Computed values

A neutral tellurium-site vacancy (VTe) (next to 2 Cd and 2 Zn) in orthorhombic ordered Cd0.25Zn0.75S0.25Te0.75 (#25) (32-atom cell, from the pure elements) was studied in PBEsol, where its formation energy equals 1.90 eV. Within HSEsol, orthorhombic VMo11 (#71) is found to have a near-Fermi-level density of states (DOS, window half-width ≈ 0.4 eV) of 0.432 states/eV per atom. Within PET-OMAD-S (machine-learned potential), bromine replacing phosphorus (BrP) (next to 3 Hf and 3 Zr) in trigonal ordered Hf0.25Zr0.75Sb0.5P0.5 (#156) (1 in 8) is found to have a substitutional energy of 2.54 eV. Within HSE06, rhodium replacing platinum (RhPt) in rhombohedral Ba4PtO6 (#167) (1 in 4) (remark: doubtful: it includes the strain energy of another functional's geometry) is found to have a substitutional energy of -0.30 eV. Within HSE06, a neutral palladium interstitial (Pd_i) in cubic Pd3Bi2S2 (#199) (28-atom cell, from the pure elements) (remark: doubtful: it includes the strain energy of another functional's geometry) is found to have a formation energy of 0.31 eV. Within CHGNet 0.3.0 (machine-learned potential), the (100) surface of tetragonal UCuSb2 (#129) (4.3 Å film) is found to have a γ_surf of 0.40 J/m². Gallium replacing tin (GaSn) in tetragonal PdNiCuSn (#119) (1 in 8) was studied in PBEsol, where its near-Fermi-level density of states (DOS, window half-width ≈ 0.4 eV) equals 0.417 states/eV per atom. Within r2SCAN+D3(BJ), the (100) surface of tetragonal MgCu2GeSe4 (#121) (8.6 Å film) is found to have a γ_surf of 1.04 J/m². The (001) surface of monoclinic CoVO4 (#12) (11.8 Å film) was studied in r2SCAN, where its γ_surf equals 1.00 J/m². Within PET-OMat-S (machine-learned potential), tetragonal HfZr2In (#123) is found to have a mean atomic volume of 22.2 Å³/atom. orthorhombic Nb3MoRu2 (#65) was studied in PBEsol, where its wavenumber of the lowest-lying optical phonon at the Brillouin zone centre (negative if imaginary) equals 119.7 cm-1. Within HSE06, the (110) surface of orthorhombic MgCu2SiS2Se2 (#42) (5.5 Å film) is found to have a CBM depth below vacuum of 3.75 eV. Within HSE06, a neutral hafnium-site vacancy (VHf) (site 1 of 2) in orthorhombic Hf2WIrO8 (#35) (24-atom cell, from the pure elements) (remark: doubtful: it includes the strain energy of another functional's geometry) is found to have a formation energy of 9.95 eV. Tantalum replacing niobium (TaNb) in cubic Rb2NbCl6 (#225) (1 in 4) was studied in PBEsol, where its substitutional energy equals -0.09 eV. Within SevenNet-l3i5 (machine-learned potential), bismuth replacing cadmium (BiCd) (next to 4 Se) in monoclinic ordered Mg0.2Cd0.8S0.6Se0.4 (#8) (1 in 12) is found to have a substitutional energy of 1.19 eV. Within LDA, the (11-20) surface of hexagonal Sr2PdGa3 (#187) (8.7 Å film) (remark: doubtful: it includes the strain energy of another functional's geometry) is found to have a γ_surf of 1.04 J/m². Within HSE06, tetragonal ZrRu2Si2 (#139) is found to have a mean atomic volume of 15.3 Å³/atom. Neutral antisite magnesium on the silicon sublattice (MgSi) in a sheet of MgSnSi2O6 (30-atom cell, from the pure elements) was studied in SCAN+rVV10 (remark: doubtful: it includes the strain energy of another functional's geometry), where its formation energy equals 5.18 eV. A neutral arsenic-site vacancy (VAs) in trigonal MgAs2O6 (#162) (27-atom cell) was studied in PBEsol, where its calculated widest DOS gap near the Fermi level E_F equals 2.358 eV and its calculated energy separation between the highest filled and lowest empty states equals 0.000 eV. A (100)-oriented film of SrS3 (about 13 Å thick) was studied in r2SCAN, where its CBM depth below vacuum equals 3.86 eV. Rhodium replacing tin (RhSn) in CuAl2-type FeSn2 (1 in 16) was studied in PBEsol (remark: not the ground state), where its near-Fermi-level density of states (DOS, window half-width ≈ 0.4 eV) equals 0.707 states/eV per atom, its spin polarization P close to the Fermi level equals -33.03 %, its M_tot per cell equals 11.59 μ_B and its maximum spin magnetic moment on a single atom equals 1.603 μ_B. Within PBEsol, orthorhombic Cr2NiCN (#36) is found to have a mean atomic volume of 8.6 Å³/atom. Within HSE06, Sb substituting for Ga in SC16 GaAs (Pa-3) (1 in 32) is found to have a calculated widest DOS gap near the Fermi level E_F of 0.439 eV and a calculated energy separation between the highest filled and lowest empty states of 0.439 eV. In experiments on undoped GaAs (zincblende, F-43m), the band gap is 1.42 eV (297 K, earlier measurement quoted from literature). Tungsten replacing hafnium (WHf) (8-fold site) in hexagonal Hf5Ge3 (#193) (1 in 20) was studied in SG4, where its near-Fermi-level density of states (DOS, window half-width ≈ 0.4 eV) equals 0.518 states/eV per atom. The (100) surface of monoclinic Sc5SnTe5 (#12) (12.2 Å film) was studied in r2SCAN+SOC, where its calculated electronic band gap equals 0.00 eV. Within r2SCAN, the (100) surface of NbWMo2 (Immm) (6.3 Å film) is found to have a WF of 4.03 eV. cubic Cr3Al (#223) was studied in PBEsol, where its near-Fermi-level density of states (DOS, window half-width ≈ 0.4 eV) equals 0.649 states/eV per atom. Within r2SCAN, a neutral Br-on-Cl antisite in a sheet of AgBrCl (36-atom cell) (remark: doubtful) is found to have a WF of 6.50 eV. Within HSE06, chromium replacing copper (CrCu) (site 1 of 2) in tetragonal La3Cu2BiO8 (#99) (1 in 4) is found to have a M_tot per cell of 5 μ_B and a maximum spin magnetic moment on a single atom of 2.889 μ_B. trigonal CdBiSb (#156) was studied in PET-OMat-S (machine-learned potential), where its C44 equals 11.90 GPa, its VRH Poisson's ratio equals 0.374, its longitudinal wave speed c_L in a polycrystal equals 2.215 km s⁻¹, its transverse wave speed c_T in a polycrystalline solid equals 0.995 km s⁻¹ and its θ_D^el equals 106.0 K. The (10-10) surface of Pb6STe5 (P-3m1) (11.7 Å film) was studied in HSE06, where its average distance from each atom to its closest neighbor equals 3.023 Å, its distance between the top and bottom atomic planes of the slab equals 10.74 Å and its minimum atomic pair distance r_min equals 2.785 Å. Within r2SCAN, a neutral lutetium-site vacancy (VLu) in rhombohedral Lu3Pd4 (#148) (28-atom cell) is found to have a mean outward relaxation of the nearest neighbours around the defect of -0.150 Å and a largest host-atom relaxation distance of 0.550 Å.